We ran GGA-PBEsol on 36H-SiC (P3m1, no. 156) (+4.5% uniaxial strain parallel to [0001]) and found that its calculated smallest direct gap is 2.791 eV. In experiments on unstrained SiC (cubic, F-43m), the smallest direct gap is 6.0 eV (300 K).
We ran HSE on Ti2SnSe6 (C2/m, no. 12) (remark: doubtful: it includes the strain energy of another functional's geometry) and found that its formation energy is -0.95 eV per atom.
We ran MS1 on Ga3Al2P4As (R3m) (+1.5% biaxial strain in the (0001) plane, other dimensions held) and found that its hole mass (harmonic mean over directions) is 0.252 m_e, its energy relative to the unstrained cell is 5.714 meV/atom and its mean in-plane stress, positive in tension is 2.823 GPa.
We ran PET-OMat-S (machine-learned potential) on GaAl2BAs4 (Imm2, no. 44) (remark: without LO-TO splitting) and found that its highest zone-center phonon frequency is 707 cm⁻¹.
We ran GGA-PBEsol on BiSbO4 (I41/amd, no. 141) (remark: without LO-TO splitting) and found that its highest zone-center phonon frequency is 759 cm⁻¹. As measured, BiSbO4 (C2/c) has a highest zone-centre phonon of 783 cm⁻¹ (powder, Raman).
When Ir2CoNiAl4 (P4mm) is calculated with HSE (remark: without LO-TO splitting), the highest zone-center phonon frequency is 448 cm⁻¹.
When TaC (P-62m, no. 189) (at the lattice parameters of TaN) is calculated with SCAN, the density of states within about 0.2 eV of the Fermi level is 0.617 states/eV per atom.
When Al5SiS4 (I4/m, no. 87) is calculated with HSE (remark: doubtful: this method may have relaxed the cell to another structure than the given one), the formation energy is -0.51 eV per atom.
When TiWCo5RuAl4 (Pmmm, no. 47) is calculated with r²SCAN, the calculated band gap is 0.00 eV.
We ran SevenNet-l3i5 (machine-learned potential) on Mg2HgZn2Se5 (R3m, no. 160) and found that its bulk modulus is 47 GPa.
We ran HSE on ScPt6Bi (P4/mmm, no. 123) (remark: doubtful: it includes the strain energy of another functional's geometry) and found that its formation energy is -0.70 eV per atom.
When Ru3RhNiAl5 (P4mm, no. 99) is calculated with SevenNet-l3i5 (machine-learned potential), the bulk modulus is 191 GPa.
When Ga2Al5Sb7 (R3m, no. 160) (+2% (0001) biaxial strain) is calculated with r²SCAN, the volume is 30.3 Å³ per atom.
When MgAlInHfO6 (R3, no. 146) is calculated with r²SCAN+rVV10, the mean electron effective mass is 0.41 electron masses.
We ran MACE-MPA-0 (machine-learned potential) on LaSc2ZnN (P4/mmm, no. 123) and found that its shear modulus (Hill average) is 43.82 GPa, its Young's modulus (Hill average) is 112.0 GPa, its elastic constant C11 is 138.8 GPa, its elastic constant C12 is 75.51 GPa, its elastic constant C13 is 46.41 GPa and its elastic constant C33 is 144.1 GPa.
We ran r²SCAN on In6GaAs7 (R3, no. 146) (at the lattice parameters of In6GaP7) and found that its elastic constant C33 is 150.6 GPa, its elastic constant C44 is 26.70 GPa, its Poisson's ratio (Hill average) is 0.352, its longitudinal speed of sound in a polycrystal is 4.683 km/s, its transverse speed of sound in a polycrystal is 2.238 km/s and its elastic Debye temperature is 256.7 K.
When Y2ScInAs4 (I-4m2, no. 119) is calculated with PET-MAD-S 1.6 (machine-learned potential), the lowest optical phonon at the zone centre (negative if imaginary) is 16.25 cm⁻¹.
When Co2Pd2Pt (I4mm) (on the lattice of Co2Pd2Ni) is calculated with HSE, the calculated band gap is 0.00 eV.
When GeCl2F3I (Cmce) (at 0.5 GPa) is calculated with vdW-DF2, the hole mass (harmonic mean over directions) is 1.282 m_e.
When Ti4CrNi3 (P4/mmm) is calculated with GGA-PBEsol, the formation energy is -0.29 eV per atom.
When NaYCo4O8 (F-43m, no. 216) is calculated with PET-OMat-S (machine-learned potential), the bulk modulus is 159 GPa.
We ran HSE on Pb2ZrSnO6 (Pmm2, no. 25) (-1% (001) biaxial strain) and found that its lattice constant a is 4.085 Å, its lattice constant b is 5.747 Å, its lattice constant c is 5.952 Å, its density is 8.559 g/cm³, its mean distance to the nearest neighbour is 2.093 Å and its shortest distance from Sn to its first shell of neighbours is 2.006 Å.
We ran rMGGAC on C7H5IO2 (P21, no. 4) (remark: doubtful) and found that its hole mass (harmonic mean over directions) is 2.106 m_e.
When C16H6F4N2O2 (P21/c, no. 14) is calculated with PET-OMat-S+D3(BJ) (machine-learned potential) (remark: without LO-TO splitting), the highest zone-center phonon frequency is 3222 cm⁻¹.
We ran r²SCAN on UPdCu4 (F-43m, no. 216) and found that its Poisson's ratio (Hill average) is 0.315, its longitudinal speed of sound in a polycrystal is 4.675 km/s, its transverse speed of sound in a polycrystal is 2.429 km/s and its elastic Debye temperature is 334.6 K.
We ran r²SCAN on Mg2In3 (R-3m, no. 166) (-1.5% (11-20) biaxial strain) and found that its volume is 23.4 Å³ per atom.
When Mn4Si7 (P-4c2) is calculated with r²SCAN (remark: doubtful), the mean electron effective mass is 1.73 electron masses.
When Nb2MoRu4Ag (P4/mmm, no. 123) is calculated with rMS-RPBEl, the calculated band gap is 0.00 eV.
We ran GGA-PBEsol on CdZn3O4 (Cm, no. 8) (remark: doubtful: the gap is so narrow that the bands may be inverted) and found that its hole mass (harmonic mean over directions) is 0.208 m_e.
When Nb4VRh5 (P4/mmm, no. 123) (+1.5% (001) biaxial strain) is calculated with PET-OMat-S (machine-learned potential), the energy relative to the unstrained cell is 5.298 meV/atom and the mean in-plane stress, positive in tension is 3.651 GPa.
We ran DD-r²SCANH on TlMgSbBr6 (P312) and found that its calculated band gap is 3.94 eV.
We ran GGA-PBEsol on Cu2GaFeO4 (P-6m2, no. 187) (remark: doubtful) and found that its formation energy is -1.16 eV per atom.